DFT results

Calculations on RbO3I (space group R3m) with HSE06@PBE yield a calculated band-gap energy of 3.8 eV. When RbO3I (R3m) is measured, the optical gap is 4.0 eV (at an unstated temperature).
With rigid-ion Morse (force field), we obtain for tetragonal MgZnO2 (space group P-4m2) ((100) biaxial strain, ε = +1.6%) a cell volume per atom of 12 Å³/atom.
Calculations on GaCu2 (space group I4/mmm) with DFT-PBE yield a cell volume per atom of 13 Å³/atom.
With rev-vdW-DF2, we obtain for hexagonal tantalum diboride an average DOS within approximately ±0.2 eV of the Fermi level of 0.339 states/eV per atom and a mean carrier speed at the Fermi energy of 8.632 10⁵ m/s.
Calculations on sphalerite-type cadmium(II) telluride ((001) biaxial strain, ε = +1.5%) with DFT-PBEsol yield a reciprocal of the direction-averaged inverse hole effective mass of 0.122 m_e, a G_VRH of 14.14 GPa, a VRH-averaged elastic modulus E of 37.92 GPa, a strain energy of 1.839 meV/atom and a mean in-plane stress σ∥ (positive = tensile) of 0.587 GPa. Experimentally, unstrained CdTe (F-43m) has a hole mass of 0.72 m_e and a shear modulus of 13.9 GPa (polycrystal). Experimentally, unstrained CdTe (zincblende, F-43m) has a Young's modulus of 37 GPa.
With DFT-PBEsol, we obtain for cubic hafnium(II) chloride (space group Fm-3m) a ρ_calc of 7.168 g/cc, a mean nearest-neighbour distance of 2.657 Å, a lattice parameter a of 6.137 Å and an average Cl-site bond length (6 nearest neighbors) of 2.794 Å.
With PET-OMat-S (machine-learned potential), we obtain for tetragonal Cd2SnSSe2 (space group I4mm) a minimum optical phonon frequency ω_min at the Γ point (imaginary modes negative) of -35.29 cm^-1.
With PET-OMat-S (machine-learned potential), we obtain for CsCl-type MgY a cell volume per atom of 27 Å³/atom. As measured, MgY (Pm-3m) has a volume of 27.20 Å³/atom (diffraction).
Calculations on BeZnS2 (space group P3m1) (+2% uniaxial strain along [0001]) with GW (G0W0 from PBE) yield a calculated band-gap energy of 4.3 eV.
With PET-OMAD-S (machine-learned potential), we obtain for cubic Co3OsAl4 (space group Im-3m) a compression modulus of 195 GPa.
Calculations on rhombohedral HfWMoC2 (space group R3m) with DFT (r2SCAN) yield a cell volume per atom of 13 Å³/atom.
With PET-OMAD-S (machine-learned potential), we obtain for InAl2P2As (space group I-4m2) (+3% biaxial strain in the (001) plane, other dimensions held) a strain energy of 19.15 meV/atom and a mean in-plane stress σ∥ (positive = tensile) of 4.216 GPa.